Within SevenNet-0 (machine-learned potential), Rh2O3(II)-type Fe2O3 (Pbcn) (-1.5% biaxial strain in the (100) plane) is found to have a cell volume per atom of 10 Å³/atom. When unstrained Fe2O3 (R-3c) is measured, the volume is 10.06 Å³/atom (diffraction).